Computed values

| Formula | Space group | Case | measured | Functional | Remark | Mean atomic volume [Å^3/atom] |
|---|---|---|---|---|---|---|
| HfSiC2 | P3m1, trigonal | (11-20) biaxial strain, ε = -0.5% | - | PET-MAD-S 1.6 (machine-learned potential) | - | 13 |
| TiCoSi | Pnma, orthorhombic | uniaxial strain ∥ [010]: -3% | - | DFT (LDA) | - | 12 |
| KNa3In2Al2 | P-4m2 | - | - | DFT-PBEsol | - | 24 |
| Ni2MnGa | I4/mmm, tetragonal | - | - | MACE-MPA-0 (machine-learned potential) | - | 12 |
| PbHg4S5 | Imm2, orthorhombic | - | - | DFT (LDA) | - | 26 |
| In2GaAlAs4 | Pmm2, orthorhombic | (100) biaxial strain, ε = -1.6% | - | DFT-PBEsol | - | 25 |
| CsInO2 | P63/mmc, hexagonal | at 4 gigapascals | - | DFT-PBE | - | 17 |
| GaScIn2N4 | Cm | - | - | PET-OMAD-S (machine-learned potential) | - | 11 |
| PbAl2TiO6 | P4/mmm, tetragonal | at 10 gigapascals | - | DFT-PBE | - | 10 |
| ordered Sn0.3125Si0.6875 | Pm, monoclinic | - | - | PET-MAD-S 1.6 (machine-learned potential) | - | 24 |
| Ti4CN3 | C2/m | -0.8% uniaxial strain along [100] | - | PET-MAD-S 1.6 (machine-learned potential) | - | 10 |
| ScAlO3 | C2/m, monoclinic | - | ScAlO3 (Pnma): volume 9.30 Å³/atom (293 K, diffraction) | rigid-ion Morse (force field) | - | 10 |
| ordered Sn0.5Ge0.5Se | R-3m, rhombohedral | - | - | DFT-r2SCAN | - | 25 |
| Sn2Si5Ge7 | Imm2, orthorhombic | ordering with Imm2 symmetry, 48% of pairs unlike | - | PET-OMAD-S (machine-learned potential) | - | 23 |
| Cu2PBr | P3m1, trigonal | - | - | PBE+D3(BJ) | - | 19 |
| InGa3P4 | P3m1 | - | - | PET-MAD-S 1.6 (machine-learned potential) | - | 22 |
| Hf4Mo2BN | P-3m1, trigonal | at 16 gigapascals | - | PET-OMAD-S (machine-learned potential) | - | 14 |
| BaCdSn2 | Amm2, orthorhombic | - | - | SevenNet-0 (machine-learned potential) | doubtful: it relaxed to a cell whose proportions differ from the given one's by over 8% | 35 |
| ordered W0.5Mo0.5S2 | P-6m2, hexagonal | - | - | PBE+D3(BJ) | - | 17 |
| TlBiS2 | R-3m, rhombohedral | - | volume 26.59 Å³/atom (295 K, diffraction) | DFT-PBEsol | - | 26 |
| FeF2 | P42/mnm, tetragonal | uniaxial strain ∥ [110]: +1% | unstrained FeF2 (P42/mnm): volume 12.17 Å³/atom (diffraction) | DFT-PBEsol | not the ground state | 12 |
| MgZrIr6Si4 | P6/mmm | - | - | PET-OMat-S (machine-learned potential) | - | 16 |
| Ti3NbB4 | Pm | -3.6% biaxial strain in the (010) plane | - | DFT-PBE | - | 10 |
| ordered TiSi0.5Ge0.5 | C2/m, monoclinic | (001) biaxial strain, ε = +2% | - | DFT-PBE | - | 16 |
| Pb3Si | P-6m2, hexagonal | - | - | DFT-r2SCAN | - | 29 |
| SrSnCSe | R3m | at 2 GPa | - | optB88-vdW | - | 28 |
| WSSe | P-6m2, hexagonal | - | - | PBE+D3(BJ) | - | 19 |
| HfVO4 | I-4m2 | started as I-4m2 | - | CHGNet 0.3.0 (machine-learned potential) | - | 13 |
| Ge3SnZr2O9 | Cmmm | at 12 GPa | - | DFT-PBEsol | - | 12 |
| AlBNP | Cm | - | - | DFT-PBEsol | - | 12 |
| ordered GaP0.5As0.5 | Pmn21, orthorhombic | (001) biaxial strain, ε = -2% | - | DFT-PBEsol | - | 21 |
| CdMg2ZnO4 | Pm | - | - | PET-OMat-S (machine-learned potential) | - | 13 |